Calculated properties

According to DFT (PBEsol), the (10-10) rhombohedral Sn3BiTe4 surface (space group R-3m, rhombohedral) (thickness t = 4.0 Å) (remark: doubtful: the cells may differ in a second way, such as a distortion that only some of them made, so their differences needn't come from the stated change) has a surface energy of 0.35 J/m2.
According to HISS, the (100) β-KBH4 surface (thickness t = 11.6 Å) has an ionization energy of 7.89 eV.
At the WC level, Na substituting for Ba in Ba2Nb5O9 (space group P4/mmm) (1 in 4) shows a density of states within about 0.4 eV of the Fermi level of 0.219 states/eV per atom.
According to r2SCAN meta-GGA, Se substituting for As in CrAs2 (space group Pnn2) (1 in 24) (remark: doubtful) has a net spin moment of the cell of 0.041 μB and a largest spin moment on one atom of 2.781 μB.
At the r2SCAN meta-GGA level, neutral interstitial O in hexagonal Ti5Si3N (space group P63/mcm, hexagonal) (36-atom supercell, referenced to the pure elements) shows a defect formation energy of -2.03 eV.
At the DFT (PBEsol) level, rhombohedral LaFeSi2 (space group R-3m, rhombohedral) shows a volume of 17.6 Å³/atom.
At the r2SCAN+D3(BJ)-ATM level, an Y atom occupying a Ca lattice site in tetragonal Sr4CaO5 (space group I4/m, tetragonal) (1/4 substitution) shows a substitution energy of 0.22 eV.
At the HISS level, a (110)-cut slab of SrCaMgP2 (~8 Å thick, indexed on the ordered crystal's axes) shows an ionization energy of 3.46 eV.
At the DFT (PBEsol) level, tetragonal Sc4CSe2S (space group I-4m2, tetragonal) shows a volume of 17.4 Å³/atom.
According to DFT (PBEsol), neutral interstitial B in rhombohedral HfTiN2 (space group R3m, rhombohedral) (28-atom supercell, referenced to the pure elements) has a defect formation energy of 1.53 eV.
According to r2SCAN+SOC, a Pb atom occupying an In lattice site in orthorhombic AgInHfS4 (space group Imma, orthorhombic) (1/4 substitution) has a substitution energy of 1.49 eV.
At the DFT (PBEsol) level, a Li atom occupying a Pd lattice site in tetragonal Zr2PdAu3 (space group P4mm, tetragonal) (1/4 substitution) shows a density of states within about 0.4 eV of the Fermi level of 0.453 states/eV per atom.
According to DFT (PBEsol), a Zn atom occupying an Al lattice site (site 2 of 4) in orthorhombic Sr2Ga3Al5 (space group C222, orthorhombic) (1/15 substitution) has a substitution energy of -0.13 eV.
According to HSE06 hybrid DFT, trigonal RuCo3 (space group P-3m1, trigonal) (remark: doubtful: it includes the strain energy of another functional's geometry) has an energy of formation of 0.02 eV/atom.
According to r2SCAN meta-GGA, rhombohedral BaPdNiGa (space group R3m, rhombohedral) has an energy of formation of -0.49 eV/atom.
According to DFT (PBEsol), monoclinic Pd5Se4 (space group P21/c, monoclinic) has a density of states within about 0.4 eV of the Fermi level of 0.433 states/eV per atom, a shear modulus (Hill average) of 28.94 GPa, a Young's modulus (Hill average) of 80.44 GPa, a Poisson's ratio (Hill average) of 0.390, a longitudinal speed of sound in a polycrystal of 4.321 km/s and a transverse speed of sound in a polycrystal of 1.837 km/s.
At the DFT (PBEsol) level, trigonal K3TiNb2O9 (space group P-3m1, trigonal) shows a density of states within about 0.4 eV of the Fermi level of 0.372 states/eV per atom.
According to r2SCAN+rVV10, a neutral Zr interstitial in monoclinic Zr4InN (space group P2/m, monoclinic) (calculated in a cell of 24 atoms) (remark: doubtful: the average over energy may be far from the value at the Fermi level itself, and can even change the other way) has a density of states within about 0.4 eV of the Fermi level of 0.701 states/eV per atom.
At the rVV10 level, an As atom occupying an Al lattice site in D0c Pt3Al (1/8 substitution) shows a density of states within about 0.4 eV of the Fermi level of 0.477 states/eV per atom.
At the HSE06 hybrid DFT level, the (110) tetragonal Ti2TaMn surface (space group P4/mmm, tetragonal) (thickness t = 12.6 Å) shows a density of states within about 0.2 eV of the Fermi level of 0.649 states/eV per atom.
According to DFT-LDA, triclinic MnTa2F12 (space group P-1, triclinic) has a largest spin moment on one atom of 4.569 μB.
According to optB86b-vdW, an In atom occupying a Cd lattice site (site 3 of 6) in trigonal Cd3SSe2 (space group P3m1, trigonal) (1/18 substitution) (remark: doubtful: it includes the strain energy of another functional's geometry) has a substitution energy of 0.69 eV.
At the DFT (PBEsol) level, Sc3Ir2Co (space group P-3m1) (remark: without LO-TO splitting) shows a top optical phonon of 288 cm-1.
At the r2SCAN meta-GGA level, orthorhombic In3NP2 (space group Imm2, orthorhombic) shows a lattice constant a of 3.950 Å, a lattice constant b of 11.96 Å and a lattice constant c of 5.562 Å.
As measured, FeTe2 (Pnnm) has a volume of 21.44 Å³/atom (diffraction). At the r2SCAN+rVV10 level, pyrite-type FeTe2 (space group Pa-3) shows a volume of 20.3 Å³/atom.
At the HSE06 hybrid DFT level, the (11-20) trigonal In2Ga2N3As surface (space group P3m1, trigonal) (thickness t = 7.1 Å) shows a theoretical smallest direct gap of 1.049 eV.
At the MACE-MPA-0 (machine-learned potential) level, La2YNi2B2N3 (space group I4/mmm) shows an energy of formation of -1.11 eV/atom.
According to r2SCAN meta-GGA, the neutral Ni vacancy (4-fold site) in monoclinic TiCoNi2Si2 (space group P21/m, monoclinic) (24-atom supercell, referenced to the pure elements) has a defect formation energy of 1.72 eV.
At the r2SCAN meta-GGA level, Ir substituting for Si in Ni3Si (space group Pm-3m) (1 in 8) shows a density of states within about 0.4 eV of the Fermi level of 0.860 states/eV per atom.
According to r2SCAN meta-GGA, triclinic Ga2AlIn3N6 (space group P1, triclinic) has a mean electron mass of 0.12 m_e.
At the DFT (PBEsol) level, rhombohedral Ba4ZrTaRu2O12 (space group R-3m, rhombohedral) shows a net moment of 0.15 μB/atom.
According to HSE06 hybrid DFT, a (10-10)-cut slab of Hf2ZnC (around 8 Å in thickness, indices relative to the ordered structure's axes, outermost Zn exchanged for In) has a theoretical band gap of 0.00 eV.